Relaxed structures from a DFT study of Sr on Zr's site in HfZrO4 (Cmmm)

They can include metastable forms and reference structures, such as a clean host or a free molecule. Learned potentials proposed many of the starting structures, and made any amorphous part.

A periodic cell (12 Hf, 48 O, 1 Sr and 11 Zr atoms, charge +2), relaxed in HSE06 with forces of up to 0.28 eV/Å left:
72
Lattice="6.855 -6.8707 0 -6.855 -6.8707 0 0 0 -9.7154" pbc="T T T"
O -1.335 -10.399 -9.697
O 1.333 -10.177 -9.681
Hf 0.327 -6.853 -9.685
O 1.333 -3.618 -9.676
Hf 3.42 -10.01 -9.554
O 2.237 -6.928 -9.643
Hf 3.427 -3.646 -9.623
O -3.46 -9.158 -8.154
Sr -2.933 -6.89 -8.225
O -0.003 -12.413 -8.123
Zr -0.027 -10.284 -8.069
O -0.154 -8.147 -8.146
O -0.153 -5.572 -8.129
O -3.382 -4.563 -8.15
Zr -0.023 -3.42 -8.072
O 0.098 -1.308 -8.148
Zr 3.646 -6.846 -7.976
O 3.492 -4.839 -7.974
O 3.448 -8.877 -7.926
O 1.328 -10.297 -6.475
Hf -3.436 -10.222 -6.451
Hf -6.723 -6.885 -6.482
O -4.723 -6.866 -6.497
O 2.144 -6.88 -6.52
Hf -3.426 -3.511 -6.476
O 1.325 -3.465 -6.466
O -1.331 -10.243 -6.435
Hf 0.073 -6.861 -6.409
O 4.825 -6.919 -6.371
O -1.32 -3.436 -6.44
O -1.902 -6.937 -6.209
Zr -3.426 -6.866 -5.018
O -0.033 -12.396 -4.881
Zr 3.355 -6.916 -4.867
O 3.436 -4.842 -4.91
O 0.001 -1.338 -4.851
Zr 0.017 -10.291 -4.839
O 3.398 -9.001 -4.826
O 0.1 -8.195 -4.784
O 0.032 -5.542 -4.793
O -3.392 -4.774 -4.83
Zr 0.022 -3.423 -4.829
O -3.479 -9.021 -4.72
O -4.905 -6.797 -3.5
Hf 3.433 -10.266 -3.312
O 4.725 -6.948 -3.251
Hf 6.757 -6.817 -3.298
Hf 3.46 -3.691 -3.268
O 1.357 -10.352 -3.183
O -1.324 -10.326 -3.223
O -2.215 -6.95 -3.159
Hf -0.112 -6.867 -3.195
O 2.046 -6.877 -3.193
O 1.364 -3.494 -3.196
O -1.326 -3.413 -3.178
Zr -3.824 -7.451 -2.07
O 3.404 -9.018 -1.661
Zr 3.416 -6.944 -1.682
O -0.067 -12.406 -1.629
Zr -0.003 -10.297 -1.588
O -3.412 -9.246 -1.575
O 3.464 -4.919 -1.604
Zr 0.034 -3.433 -1.585
O 0.401 -1.265 -1.603
O -0.096 -8.164 -1.519
O -0.073 -5.552 -1.534
O -3.373 -4.682 -1.376
O -3.192 -5.875 -0.766
O -4.486 -6.48 -0.381
O 4.817 -6.992 -0.028
Hf 6.763 -6.824 -0.01
O -1.319 -3.246 -0.005

A periodic cell (12 Hf, 48 O, 1 Sr and 11 Zr atoms, charge +1, net moment 1 μB), relaxed in HSE06 with forces of up to 0.19 eV/Å left:
72
Lattice="6.855 -6.8707 0 -6.855 -6.8707 0 0 0 -9.7154" pbc="T T T"
O -1.38 -10.25 -9.692
O 1.313 -10.229 -9.696
Hf 3.407 -10.227 -9.687
O -4.755 -7.466 -9.701
Hf 6.697 -6.875 -9.685
O 2.147 -6.806 -9.69
O -4.432 -8.522 -8.986
O 0.073 -12.408 -8.116
Zr 0 -10.291 -8.083
O 3.445 -8.858 -8.072
O -0.019 -8.178 -8.075
Zr 3.44 -6.824 -8.053
O -0.107 -5.555 -8.078
O -3.488 -4.553 -8.097
O 3.434 -4.611 -8.106
Zr -0.045 -3.435 -8.087
O -0.107 -1.326 -8.08
Sr -3.006 -6.736 -8.018
O -1.392 -10.255 -6.489
O 1.308 -10.263 -6.468
Hf 3.401 -10.268 -6.468
Hf -6.776 -6.867 -6.456
O 4.79 -6.768 -6.47
O -1.34 -3.435 -6.46
O 1.358 -3.404 -6.507
O -4.781 -6.938 -6.373
Hf 0.079 -6.872 -6.421
O 2.176 -6.789 -6.445
Hf 3.408 -3.658 -6.295
O -1.891 -6.932 -6.082
O -3.445 -9.038 -4.894
Zr -3.472 -6.878 -4.88
O -3.461 -4.758 -4.872
O -0.001 -12.396 -4.834
Zr -0.007 -10.29 -4.84
O 3.448 -8.987 -4.798
O 0.16 -8.215 -4.813
Zr 3.546 -6.959 -4.827
O 0.134 -5.504 -4.828
O 3.444 -4.821 -4.769
Zr -0.008 -3.422 -4.849
O -0.047 -1.318 -4.824
O 2.155 -6.862 -3.259
O 1.327 -10.357 -3.225
O -1.334 -10.284 -3.222
Hf -3.44 -10.235 -3.236
Hf -6.808 -6.851 -3.208
O -4.743 -6.91 -3.205
O -2.025 -6.884 -3.249
Hf 0.078 -6.851 -3.243
O 4.802 -6.855 -3.183
Hf -3.448 -3.513 -3.224
O -1.349 -3.498 -3.236
O 1.328 -3.373 -3.229
O -3.393 -8.999 -1.652
O 3.432 -8.975 -1.657
Zr -3.258 -6.872 -1.721
O 3.416 -4.784 -1.678
Zr 0.016 -10.276 -1.613
O 0.157 -8.206 -1.643
Zr 3.389 -6.93 -1.648
O 0.099 -5.526 -1.633
Zr -0.035 -3.443 -1.629
O -0.023 -1.33 -1.584
O 0.097 -12.416 -1.54
O -3.487 -4.789 -1.542
O -1.913 -6.946 -0.298
Hf 3.419 -3.568 -0.157
Hf 0.074 -6.87 -0.012
O 4.736 -6.788 -0.006
O 1.318 -3.54 -0.009
O -1.349 -3.416 -0.006

A periodic cell (12 Hf, 48 O, 1 Sr and 11 Zr atoms), relaxed in DD-RSH-CAM with forces of up to 0.22 eV/Å left:
72
Lattice="6.855 -6.8707 0 -6.855 -6.8707 0 0 0 -9.7154" pbc="T T T"
O -1.394 -10.26 -9.7
O 1.286 -10.237 -9.702
Hf 3.39 -10.191 -9.695
O -4.695 -7.416 -9.691
O 2.168 -6.81 -9.694
Hf -0.062 -0.08 -9.693
O -4.141 -8.521 -8.957
O 0.057 -12.435 -8.121
Zr -0.03 -10.32 -8.096
O 3.433 -8.833 -8.072
O -0.025 -8.195 -8.084
Zr 3.479 -6.802 -8.067
O -0.106 -5.581 -8.069
O 3.429 -4.587 -8.106
O -3.516 -4.499 -8.103
Zr -0.034 -3.465 -8.105
O -0.054 -1.36 -8.068
Sr -3.036 -6.694 -8.033
O -1.395 -10.264 -6.488
O 1.286 -10.273 -6.473
Hf 3.392 -10.245 -6.474
Hf -6.772 -6.881 -6.454
O 2.174 -6.801 -6.465
O 4.782 -6.795 -6.462
O -1.352 -3.447 -6.469
O 1.332 -3.431 -6.497
Hf 0.071 -6.898 -6.425
O -4.791 -6.903 -6.316
Hf 3.391 -3.606 -6.309
O -1.895 -6.938 -6.08
O -3.459 -9.031 -4.874
Zr -3.454 -6.868 -4.856
O -3.463 -4.737 -4.876
Zr -0.034 -3.444 -4.854
O -0.015 -12.408 -4.84
Zr -0.012 -10.311 -4.842
O 3.425 -8.971 -4.8
O 0.152 -8.232 -4.813
Zr 3.504 -6.946 -4.831
O 0.12 -5.527 -4.831
O 3.426 -4.808 -4.813
O -0.045 -1.334 -4.825
O 1.305 -10.364 -3.224
Hf -3.457 -10.27 -3.225
O -1.344 -10.312 -3.229
Hf -6.809 -6.868 -3.214
O -4.748 -6.872 -3.204
O -2.046 -6.876 -3.218
Hf 0.051 -6.875 -3.239
O 2.154 -6.852 -3.242
O 4.791 -6.828 -3.206
Hf -3.464 -3.499 -3.221
O -1.366 -3.509 -3.249
O 1.306 -3.405 -3.239
O -3.403 -8.985 -1.709
O 3.416 -8.947 -1.668
Zr -3.307 -6.869 -1.663
O 0.093 -5.553 -1.653
Zr -0.022 -10.302 -1.607
O 0.136 -8.226 -1.641
Zr 3.423 -6.881 -1.641
O 3.395 -4.75 -1.643
Zr -0.043 -3.478 -1.631
O -0.047 -1.355 -1.623
O 0.09 -12.443 -1.535
O -3.494 -4.754 -1.546
O -1.89 -6.878 -0.315
Hf 3.345 -3.454 -0.111
Hf 0.082 -6.887 -0.017
O 4.784 -6.844 -0.001
O 1.249 -3.613 -0.03
O -1.368 -3.407 -0.001

A periodic cell (12 Hf, 48 O, 1 Sr and 11 Zr atoms, charge -2), relaxed in DD-RSH-CAM with forces of up to 0.11 eV/Å left:
72
Lattice="6.855 -6.8707 0 -6.855 -6.8707 0 0 0 -9.7154" pbc="T T T"
Hf 3.43 -10.263 -9.709
Hf 3.431 -3.464 -9.71
O 0.03 -12.411 -8.097
Zr 0.003 -10.303 -8.096
O -3.419 -9.181 -8.096
O 3.435 -8.912 -8.095
O -0.024 -8.194 -8.095
Sr -3.426 -6.866 -8.097
Zr 3.43 -6.866 -8.097
O -0.021 -5.54 -8.097
O 3.426 -4.82 -8.097
O -3.43 -4.55 -8.097
Zr 0.003 -3.432 -8.096
O 0.024 -1.323 -8.096
O -1.318 -10.325 -6.475
O 1.324 -10.281 -6.474
Hf 3.431 -10.266 -6.483
Hf -6.851 -6.868 -6.458
Hf 0.001 -6.867 -6.457
O 2.111 -6.869 -6.47
O 4.749 -6.863 -6.469
Hf 3.431 -3.468 -6.484
O -1.319 -3.415 -6.474
O 1.324 -3.448 -6.475
O -4.88 -6.87 -6.215
O -1.97 -6.864 -6.215
Zr 0.003 -10.303 -4.854
O -3.423 -9.011 -4.863
Zr 3.43 -6.867 -4.853
O -3.427 -4.724 -4.864
Zr 0.003 -3.432 -4.855
O -0.071 -12.394 -4.837
O 3.431 -8.954 -4.828
O 0.075 -8.211 -4.837
Zr -3.425 -6.868 -4.847
O 0.08 -5.522 -4.838
O 3.429 -4.779 -4.829
O -0.075 -1.34 -4.837
Hf 0.002 -13.737 -3.239
Hf -3.425 -10.296 -3.238
O -1.326 -10.267 -3.238
O 1.331 -10.339 -3.239
O -4.788 -6.868 -3.239
O -2.062 -6.865 -3.238
Hf 0.003 -6.866 -3.239
O 2.107 -6.867 -3.239
O 4.753 -6.864 -3.239
O -1.326 -3.471 -3.239
Hf -3.425 -3.438 -3.239
O 1.331 -3.393 -3.239
O 3.432 -8.954 -1.65
O -0.07 -12.394 -1.639
Zr 0.003 -10.302 -1.623
O -3.423 -9.01 -1.615
O 0.077 -8.211 -1.642
Zr -3.425 -6.865 -1.63
Zr 3.43 -6.865 -1.625
O 0.079 -5.523 -1.639
O 3.428 -4.78 -1.648
O -3.427 -4.724 -1.612
Zr 0.002 -3.432 -1.623
O -0.075 -1.341 -1.641
O -4.88 -6.874 -0.263
O -1.97 -6.868 -0.262
O -1.318 -10.323 -0.003
O 1.324 -10.279 -0.002
Hf -6.851 -6.868 -0.021
Hf 0.001 -6.868 -0.019
O 2.111 -6.871 -0.007
O 4.749 -6.865 -0.008
O -1.318 -3.414 -0.003
O 1.324 -3.447 -0.002

A periodic cell (12 Hf, 48 O, 1 Sr and 11 Zr atoms, charge -1, net moment 1 μB), relaxed in DD-RSH-CAM with forces of up to 0.10 eV/Å left:
72
Lattice="6.855 -6.8707 0 -6.855 -6.8707 0 0 0 -9.7154" pbc="T T T"
O 1.32 -10.269 -9.714
Hf 3.426 -10.256 -9.702
O 1.32 -3.464 -9.713
Hf 3.426 -3.477 -9.702
O 0.019 -12.417 -8.119
Zr 0.002 -10.295 -8.094
O -3.457 -9.174 -8.1
O 3.426 -8.911 -8.093
O -0.019 -8.189 -8.096
Sr -3.323 -6.867 -8.104
Zr 3.363 -6.867 -8.065
O -0.019 -5.545 -8.096
O 3.425 -4.822 -8.093
O -3.458 -4.56 -8.101
Zr 0.001 -3.438 -8.094
O 0.017 -1.317 -8.118
O -1.327 -10.322 -6.478
O 1.313 -10.285 -6.468
Hf 3.418 -10.274 -6.483
Hf -6.84 -6.867 -6.459
O 4.755 -6.866 -6.489
Hf 3.418 -3.46 -6.483
O -1.327 -3.413 -6.477
O 1.313 -3.449 -6.468
Hf 0.008 -6.867 -6.449
O 2.117 -6.867 -6.438
O -4.866 -6.867 -6.271
O -1.961 -6.867 -6.211
Zr -0.014 -10.304 -4.85
O -3.429 -9.005 -4.864
Zr -3.451 -6.867 -4.894
Zr 3.495 -6.867 -4.851
O -3.429 -4.729 -4.863
Zr -0.014 -3.43 -4.851
O -0.062 -12.405 -4.831
O 3.439 -8.959 -4.818
O 0.083 -8.213 -4.838
O 0.083 -5.521 -4.838
O 3.439 -4.775 -4.818
O -0.063 -1.329 -4.832
O -2.026 -6.867 -3.287
Hf 0.06 -6.867 -3.253
O 2.127 -6.867 -3.263
Hf -3.437 -10.295 -3.24
O -1.336 -10.26 -3.223
O 1.325 -10.348 -3.239
Hf 3.418 -10.31 -3.24
Hf -6.817 -6.867 -3.223
O -4.751 -6.867 -3.239
O 4.775 -6.867 -3.21
O -1.336 -3.474 -3.223
O 1.325 -3.385 -3.239
O 3.42 -8.957 -1.65
Zr -3.268 -6.867 -1.739
O 3.42 -4.776 -1.65
O -0.04 -12.406 -1.599
Zr 0.007 -10.294 -1.619
O -3.459 -8.969 -1.589
O 0.091 -8.208 -1.648
Zr 3.389 -6.867 -1.648
O 0.091 -5.526 -1.648
O -3.459 -4.765 -1.589
Zr 0.007 -3.44 -1.619
O -0.04 -1.328 -1.599
O -4.894 -6.869 -0.278
O -1.945 -6.867 -0.282
O -1.326 -10.321 -0.004
Hf 0.023 -6.867 -0.02
O 2.102 -6.867 -0.009
O 4.69 -6.867 -0.003
Hf 6.665 -6.867 -0.001
O -1.326 -3.413 -0.004

A periodic cell (12 Hf, 48 O, 1 Sr and 11 Zr atoms, charge +2), relaxed in DD-RSH-CAM with forces of up to 0.18 eV/Å left:
72
Lattice="6.855 -6.8707 0 -6.855 -6.8707 0 0 0 -9.7154" pbc="T T T"
O -1.325 -10.405 -9.699
O 1.326 -10.164 -9.677
Hf 0.333 -6.868 -9.682
O 2.238 -6.947 -9.653
O 1.335 -3.581 -9.681
Hf 3.421 -10.018 -9.556
Hf 3.432 -3.636 -9.633
O -3.427 -9.165 -8.155
Sr -2.988 -6.879 -8.204
O 0.014 -12.419 -8.12
Zr -0.025 -10.291 -8.072
O -0.138 -8.15 -8.138
O -0.116 -5.575 -8.13
O -3.396 -4.549 -8.134
Zr -0.018 -3.424 -8.077
O 0.079 -1.307 -8.147
Zr 3.625 -6.843 -7.976
O 3.471 -4.839 -7.996
O 3.463 -8.877 -7.938
O 1.324 -10.287 -6.47
Hf -3.431 -10.232 -6.459
Hf -6.73 -6.891 -6.479
O -4.73 -6.882 -6.462
O 2.149 -6.886 -6.503
Hf -3.423 -3.49 -6.467
O 1.322 -3.453 -6.467
O -1.322 -10.265 -6.439
Hf 0.068 -6.866 -6.412
O 4.816 -6.905 -6.382
O -1.309 -3.444 -6.444
O -1.906 -6.912 -6.218
Zr -3.413 -6.853 -5.011
O -0.02 -12.405 -4.87
Zr 3.369 -6.91 -4.864
O 3.431 -4.84 -4.906
O -0.022 -1.339 -4.851
Zr 0.02 -10.297 -4.839
O 3.413 -8.995 -4.811
O 0.089 -8.194 -4.786
O 0.043 -5.547 -4.791
O -3.4 -4.765 -4.832
Zr 0.025 -3.427 -4.832
O -3.451 -9.033 -4.742
O -4.894 -6.85 -3.496
Hf 3.443 -10.259 -3.302
Hf 6.76 -6.829 -3.293
Hf 3.461 -3.675 -3.279
O -1.317 -10.337 -3.219
O 1.356 -10.339 -3.187
O -2.207 -6.936 -3.168
Hf -0.089 -6.868 -3.196
O 2.061 -6.887 -3.196
O 4.727 -6.927 -3.243
O 1.36 -3.482 -3.202
O -1.321 -3.434 -3.176
Zr -3.791 -7.439 -2.075
O 3.421 -9.012 -1.655
Zr 3.421 -6.931 -1.68
O -0.05 -12.408 -1.627
Zr 0.003 -10.301 -1.591
O -3.409 -9.233 -1.587
O 3.447 -4.909 -1.613
Zr 0.042 -3.442 -1.588
O 0.35 -1.266 -1.594
O -0.086 -8.164 -1.524
O -0.037 -5.559 -1.534
O -3.487 -4.689 -1.388
O -3.255 -5.859 -0.752
O -4.486 -6.496 -0.393
O 4.803 -6.963 -0.022
Hf 6.745 -6.824 -0.009
O -1.322 -3.289 -0.008

A periodic cell (12 Hf, 48 O, 1 Sr and 11 Zr atoms, charge +1, net moment 1 μB), relaxed in DD-RSH-CAM with forces of up to 0.16 eV/Å left:
72
Lattice="6.855 -6.8707 0 -6.855 -6.8707 0 0 0 -9.7154" pbc="T T T"
O -1.38 -10.259 -9.694
O 1.306 -10.236 -9.699
Hf 3.407 -10.219 -9.693
Hf 6.676 -6.882 -9.686
O 2.148 -6.811 -9.694
O -4.422 -8.47 -9.008
O 0.062 -12.418 -8.117
Zr -0.004 -10.297 -8.086
O 3.436 -8.854 -8.075
O -0.017 -8.181 -8.076
Zr 3.428 -6.829 -8.05
O -0.102 -5.564 -8.073
O 3.431 -4.605 -8.107
O -3.482 -4.522 -8.095
Zr -0.038 -3.447 -8.087
O -0.088 -1.33 -8.084
Sr -3.012 -6.692 -8.02
O -1.385 -10.27 -6.487
O 1.302 -10.268 -6.467
Hf 3.404 -10.252 -6.465
Hf -6.776 -6.874 -6.453
O 4.785 -6.777 -6.472
O -1.333 -3.432 -6.457
O 1.358 -3.414 -6.503
O -4.777 -6.93 -6.359
Hf 0.074 -6.88 -6.415
O 2.174 -6.791 -6.444
Hf 3.412 -3.661 -6.297
O -1.897 -6.934 -6.085
O -3.446 -9.047 -4.894
Zr -3.468 -6.881 -4.875
O -3.458 -4.751 -4.873
O 0 -12.404 -4.831
Zr -0.004 -10.298 -4.835
O 3.445 -8.981 -4.798
O 0.157 -8.219 -4.813
Zr 3.542 -6.955 -4.829
O 0.129 -5.51 -4.829
O 3.444 -4.819 -4.772
Zr -0.005 -3.424 -4.846
O -0.041 -1.321 -4.823
O -2.024 -6.885 -3.252
O 2.16 -6.863 -3.256
O 1.324 -10.359 -3.223
O -1.332 -10.288 -3.221
Hf -3.439 -10.238 -3.235
Hf -6.802 -6.862 -3.206
O -4.731 -6.9 -3.2
Hf 0.082 -6.856 -3.245
O 4.799 -6.855 -3.188
Hf -3.443 -3.504 -3.226
O -1.344 -3.495 -3.238
O 1.327 -3.38 -3.229
O -3.393 -9.003 -1.651
O 3.431 -8.968 -1.657
Zr -3.239 -6.869 -1.729
O 3.422 -4.778 -1.671
Zr 0.013 -10.28 -1.612
O 0.15 -8.208 -1.64
Zr 3.394 -6.924 -1.65
O 0.09 -5.534 -1.636
Zr -0.023 -3.45 -1.625
O -0.025 -1.329 -1.581
O 0.083 -12.423 -1.539
O -3.471 -4.781 -1.549
O -1.919 -6.943 -0.291
Hf 3.409 -3.567 -0.155
O -4.753 -7.447 -0.008
Hf 0.069 -6.874 -0.014
O 4.721 -6.796 -0.001
O 1.311 -3.555 -0.008
O -1.344 -3.411 -0.002

A periodic cell (12 Hf, 48 O and 12 Zr atoms), relaxed in HSE06 with forces of up to 0.24 eV/Å left:
72
Lattice="6.855 -6.8707 0 -6.855 -6.8707 0 0 0 -9.7154" pbc="T T T"
O 1.334 -10.327 -9.714
O 2.093 -6.884 -9.713
O 1.335 -3.451 -9.714
Hf 3.428 -3.453 -9.713
Hf 0.001 -0.015 -9.714
O -0.003 -12.427 -8.098
Zr 0 -10.32 -8.096
O -3.428 -8.991 -8.096
O 3.427 -8.993 -8.093
O 0.005 -8.216 -8.098
Zr -3.421 -6.888 -8.1
Zr 3.435 -6.888 -8.098
O -0.004 -5.558 -8.099
O -3.425 -4.783 -8.098
O 3.431 -4.781 -8.094
Zr 0.002 -3.452 -8.097
O 0.001 -1.346 -8.097
O -1.332 -10.319 -6.478
O 1.335 -10.326 -6.475
O -4.758 -6.883 -6.477
O -2.091 -6.889 -6.482
Hf 0.009 -6.887 -6.479
O 2.097 -6.883 -6.477
O 4.765 -6.888 -6.479
Hf -3.427 -3.454 -6.477
O -1.332 -3.452 -6.478
O 1.335 -3.456 -6.476
Hf 3.428 -3.449 -6.478
Hf 0.009 -0.016 -6.478
O -0.007 -12.43 -4.858
Zr 0 -10.323 -4.858
O -3.426 -8.993 -4.853
O 3.43 -8.993 -4.86
O 0.004 -8.216 -4.858
Zr -3.421 -6.889 -4.86
Zr 3.432 -6.89 -4.858
O 0 -5.56 -4.858
O -3.419 -4.785 -4.856
O 3.434 -4.781 -4.86
Zr 0 -3.452 -4.859
O 0.002 -1.346 -4.858
O -1.332 -10.322 -3.236
O 1.337 -10.326 -3.241
O -4.761 -6.886 -3.243
O -2.094 -6.89 -3.233
Hf -0.005 -6.887 -3.236
O 2.094 -6.885 -3.241
O 4.762 -6.889 -3.237
Hf -3.425 -3.459 -3.24
O -1.332 -3.451 -3.236
O 1.336 -3.456 -3.24
Hf 3.43 -3.457 -3.239
Hf -0.001 -0.016 -3.238
O -0.001 -12.429 -1.618
Zr 0.005 -10.324 -1.62
O -3.432 -8.994 -1.62
O 3.425 -8.995 -1.62
O 0.007 -8.218 -1.62
Zr -3.441 -6.903 -1.62
Zr 3.418 -6.892 -1.618
O 0.001 -5.558 -1.619
O -3.428 -4.781 -1.619
O 3.431 -4.784 -1.617
Zr 0.007 -3.45 -1.618
O 0.004 -1.347 -1.618
O -1.332 -10.315 -0.002
O -4.765 -6.886 -0.005
O -2.093 -6.889 -0.004
Hf -0.002 -6.888 -0.003
O 4.764 -6.89 -0.003
Hf -3.426 -3.454 -0.001
O -1.331 -3.453 -0.003
